Computed values

LiMg₂AlTe₄ in Pc, monoclinic by HSE06 → magnetic moment 0.00 μB/atom
K₂Sc₂GeTe₅ in R3m, rhombohedral by r2SCAN+rVV10 → magnetic moment 0.00 μB/atom
Ac₃NS₃ in Pmmn, orthorhombic by r²SCAN → magnetic moment 0.00 μB/atom
LaNi₅P₃ in Cmcm, orthorhombic by r²SCAN → magnetic moment 0.00 μB/atom
SrCuSF in Cmcm by r²SCAN → magnetic moment 0.00 μB/atom
Li₃As in Fm-3m, cubic by r²SCAN → magnetic moment 0.00 μB/atom
IrTeBr in Pmn2₁, orthorhombic by r2SCAN+rVV10 → magnetic moment 0.00 μB/atom
K₇Gd₄Cu₄Mo₈O₄₀ in P1, triclinic by r²SCAN (remark: the magnetic order is undecided) → magnetic moment 0.45 μB/atom
Mn₂Co₃NiGe₂ in I-42d, tetragonal by r²SCAN → magnetic moment 1.38 μB/atom
CaYMn₂O₆ in Pmc2₁, orthorhombic by r2SCAN+U → magnetic moment 0.70 μB/atom
SrSi2-type BaSi₂ by PBE → magnetic moment 0.00 μB/atom
KNiCoF6 in P4/nmm by r2SCAN+U → magnetic moment 0.00 μB/atom
Eu₃SiO in Pnma, orthorhombic by PBE → magnetic moment 4.20 μB/atom
UPSe in P4/nmm, tetragonal by r2SCAN+rVV10 (remark: the magnetic order is undecided) → magnetic moment 0.83 μB/atom [observed: UPSe (I4/mmm): saturation moment per atom 0.3433 μB (5 K, spontaneous moment from easy-axis magnetisation)]
NiTeS in C2/m, monoclinic by r²SCAN → magnetic moment 0.00 μB/atom
Sc₃Zr₂P₄ in R-3m, rhombohedral by r²SCAN → magnetic moment 0.00 μB/atom
Sr₂MnGaO₅ in P4/nmm, tetragonal by r2SCAN+U → magnetic moment 0.00 μB/atom
AlP in Pbca, orthorhombic by r2SCANh → magnetic moment 0.00 μB/atom
Li₂TiN₂ in P4₂/nnm, tetragonal by HSE06 → magnetic moment 0.00 μB/atom
Zn₂AlNbN₄ in I-4, tetragonal by r2SCANh → magnetic moment 0.00 μB/atom
LiIrAl₂ in Fm-3m, cubic by PBE → magnetic moment 0.00 μB/atom
GdPd₄ in I4/m, tetragonal by r²SCAN (remark: the magnetic order is undecided) → magnetic moment 1.43 μB/atom
RbNdTe₂ in R-3m, rhombohedral by r²SCAN (remark: 4f moments left out) → magnetic moment 0.00 μB/atom
MgMnO(PO₄) in C2/c, monoclinic by r²SCAN → magnetic moment 0.00 μB/atom
CaSi₂CN₂ in P2₁, monoclinic by r²SCAN → magnetic moment 0.00 μB/atom
Ca3Sc7Ge4Si4 in P1 by PBE → magnetic moment 0.00 μB/atom
epsilon-Ti₂N by r²SCAN → magnetic moment 0.00 μB/atom
Y₃Pt₂HgIn₃ in P-62m, hexagonal by r²SCAN → magnetic moment 0.00 μB/atom
Nb4MoRu3 in Im-3m by PBE → magnetic moment 0.00 μB/atom
NaCr₅Se₈ in C2/m, monoclinic by r²SCAN → magnetic moment 1.07 μB/atom
Na₅Li(O₂)₃ in P-6m2, hexagonal by r²SCAN → magnetic moment 0.00 μB/atom
Hf₃Ti₂Os₃ in P6₃/mcm, hexagonal by r²SCAN → magnetic moment 0.00 μB/atom